Within DFT-PBEsol, PbZnS₂O₈ (P3̄) (with the lattice vectors of BaZnS₂O₈) is found to have a bulk modulus B_0 of 36 GPa.
Within DFT-r2SCAN, Ag3CuF8 (R-3m) is found to have a formation enthalpy of -1.4 eV/atom.
Y₄AsC₂Se (P2/m) was studied in DFT-r2SCAN, where its volume equals 20 Å³ per atom.
Within DFT-r2SCAN, AuIn2AsS2 (I-4m2) (on the lattice of AgIn2AsS2) is found to have a mean nearest-neighbour distance of 2.547 Å and an avg. NN distance at the Au site (4 neighbors) of 2.529 Å.
Within DFT-r2SCAN, Rb₂LiScH₆ (Fm3̄m) is found to have a volume of 15 Å³ per atom.
In₇PN₄Sb₂ (R3m) was studied in DFT-HSE06, where its formation enthalpy equals 0.2 eV/atom.
L12 TiPt₃ (-2% axial strain in the [110] direction) was studied in DFT-PBEsol, where its volume equals 15 Å³ per atom. In the lab, unstrained TiPt3 (Pm-3m) shows a volume of 14.80 Å³/atom (diffraction).
Within DFT-PBEsol, NaRhSe₂ (R3̄m) is found to have a formation enthalpy of -0.7 eV/atom.
Within DD-r²SCANH, SrIn2S4 (I422) is found to have a calculated electronic band gap of 3.9 eV.
GdAg₂In (Fm3̄m) was studied in HISS, where its density of states within about 0.2 eV of the Fermi energy equals 0.257 states/eV per atom, its degree of spin polarisation around E_F equals -13.98 % and its largest local spin magnetic moment μ_spin equals 7.116 Bohr magnetons.
AlB6As7 (R3) was studied in GFN1-xTB (tight binding), where its VRH shear modulus G equals 98.86 GPa, its Young's modulus (Voigt–Reuss–Hill average) equals 239.2 GPa, its elastic tensor component C11 equals 279.2 GPa, its elastic tensor component C12 equals 68.93 GPa and its elastic tensor component C13 equals 59.67 GPa.
Sn₂S₂SeTe (Cm) was studied in r²SCAN+rVV10 (remark: doubtful: the gap is so narrow that the bands may be crossed or inverted), where its calculated electronic band gap equals 0.1 eV.
CmS₂ (Fm3̄m) was studied in DFT (LDA), where its density of states within about 0.2 eV of the Fermi energy equals 0.391 states/eV per atom, its average v_F equals 4.457 10⁵ m/s, its degree of spin polarisation around E_F equals 88.23 % and its largest local spin magnetic moment μ_spin equals 6.200 Bohr magnetons.
Within DFT-HSE06, Mg4Pt2PdAg (R-3m) is found to have a formation enthalpy of -0.8 eV/atom.
ordered HgS₀.₅Se₀.₅ (R3m) (R3m chemical order, 12% hetero-pairs) was studied in DFT-PBEsol, where its volume equals 27 Å³ per atom.
Sb4SeTe5 (Imm2) was studied in DFT (LDA), where its density of states within about 0.2 eV of the Fermi energy equals 0.654 states/eV per atom.